Calculated properties

SnGaAu in F-43m by r2SCAN -> volume 22.1 Å³ per atom
SnIn2Au2Ag7 in Imm2 by r2SCAN -> volume 18.8 Å³ per atom
ZnRb2GeSe4 in I-42m by r²SCAN+rVV10 -> volume 27.5 Å³ per atom
Sr6AuSn2 in P21/c by r2SCAN -> volume 40.8 Å³ per atom
C6H21Cl3N2 in P2_1 by r²SCAN+rVV10 -> volume 9.3 Å³ per atom [expt.: volume = 9.87 Å³/atom (diffraction)]
ScWO4 in Cmmm by r²SCAN+U -> volume 11.7 Å³ per atom
TbSmNa2Se4 in P2/m by r²SCAN+rVV10 -> volume 25.7 Å³ per atom
Cu6Eu2P5 in I4/mmm by r2SCAN -> volume 15.3 Å³ per atom [expt.: volume = 15.72 Å³/atom (293 K, diffraction)]
SbOF in Pnma by r²SCAN+rVV10 -> volume 14.4 Å³ per atom [expt.: volume = 16.62 Å³/atom (diffraction)]
SnCuBi2Se5 in Cmc2_1 by r²SCAN+rVV10 -> volume 25.7 Å³ per atom
Mo3VNb2 in P4/mmm by r2SCAN -> volume 15.9 Å³ per atom
AlInSrGe2 in P3m1 by r2SCAN -> volume 25.0 Å³ per atom
AlTa6Sb in Pm-3 by r2SCAN -> volume 17.9 Å³ per atom
MoRh2Pt2 in C2/m by r2SCAN -> volume 14.6 Å³ per atom
NiScSi2 in Immm by r2SCAN -> volume 14.7 Å³ per atom
SnNiP in P2_1/c by r2SCAN -> volume 16.8 Å³ per atom
Ba6La2Ga4O15 in Cc by r2SCAN -> volume 16.0 Å³ per atom
Y8P4Se3 in C2/m by r2SCAN -> volume 24.5 Å³ per atom
Ag2Pt7La3 in R-3m by r2SCAN -> volume 19.7 Å³ per atom
Ca2Pt4AgGe3 in P-4m2 by r2SCAN -> volume 19.0 Å³ per atom
AuNiLa4 in P2_1/m by r2SCAN -> volume 30.1 Å³ per atom
Pd7Sc in Fm-3m by r2SCAN -> volume 15.3 Å³ per atom
ZrBaSi2O7 in P2_1/c by r2SCAN -> volume 14.1 Å³ per atom
ZrTe3 in Cmcm by r²SCAN+rVV10 -> volume 30.0 Å³ per atom [expt.: ZrTe3 (P21/m): volume = 28.95 Å³/atom (293 K, diffraction)]
AgPd6Fe in P4/mmm by r2SCAN -> volume 14.9 Å³ per atom
Tb2SmLi3Te6 in C2/m by r²SCAN+rVV10 -> volume 28.8 Å³ per atom
SnZnBa2Te5 in Cmc2_1 by r²SCAN+rVV10 -> volume 34.7 Å³ per atom
Sn4Pt3ScLa2 in P-4m2 by r2SCAN -> volume 23.6 Å³ per atom
PtRh2Ti3 in P4/mmm by r2SCAN -> volume 15.0 Å³ per atom
NaMgGa(SO4)3 in R3c by r2SCAN -> volume 12.5 Å³ per atom
KCN in Pmmn by r2SCAN -> volume 22.6 Å³ per atom
LaGa2Si2 in P-3m1 by r2SCAN -> volume 21.9 Å³ per atom